{"compound": "EuLiTeH", "space_group": "P4/nmm", "method": "PBEsol0", "net magnetization [μ_B/atom]": 1.75}
{"compound": "Ba2Co3Rh3Pb4", "space_group": "#191", "system": "superlattice with 1/1 periodicity", "method": "LDA", "remark": "doubtful", "net magnetization [μ_B/atom]": 0.09}
{"compound": "PuRh3B2", "space_group": "#191", "method": "WC", "net magnetization [μ_B/atom]": 0.90}
{"compound": "Ni6CuAu", "space_group": "P2/c", "system": "2 + 2 superlattice", "method": "r2SCAN", "remark": "doubtful: differences from other cells or methods may come from unequal k-meshes, smearings or other settings", "net magnetization [μ_B/atom]": 0.49}
{"compound": "Co6NiPt", "space_group": "#123", "system": "superlattice with 1/1 periodicity", "method": "HSE12", "net magnetization [μ_B/atom]": 1.57}
{"compound": "MnSeTe", "system": "two-dimensional structure, parallel bilayer, Se-on-Te stacking", "method": "HSE03", "net magnetization [μ_B/atom]": 1.05}
{"compound": "Fe2CuCo2NiCd2", "space_group": "#115", "method": "rev-vdW-DF2", "net magnetization [μ_B/atom]": 1.04}
{"compound": "HfFe2Al", "space_group": "Fm-3m", "method": "TASK", "net magnetization [μ_B/atom]": 1.01}
{"compound": "MnFeCo2Si2", "space_group": "#14", "system": "superlattice with 2/2 periodicity", "method": "HSE06", "remark": "doubtful: the cell isn't fully relaxed", "net magnetization [μ_B/atom]": 1.34}
{"compound": "CrHfN2", "space_group": "I41/amd", "method": "LDA", "net magnetization [μ_B/atom]": 0.60}
{"compound": "PrNi2In", "space_group": "#51", "method": "r2SCAN", "net magnetization [μ_B/atom]": 0.54}
{"compound": "MnNiAl2", "space_group": "#123", "method": "LAK", "net magnetization [μ_B/atom]": 0.80, "measured": "Ni0.5Mn0.5Al (alloy, Pm-3m): saturation moment per atom = 0.385 μB (4 K, vibrating sample magnetometry)"}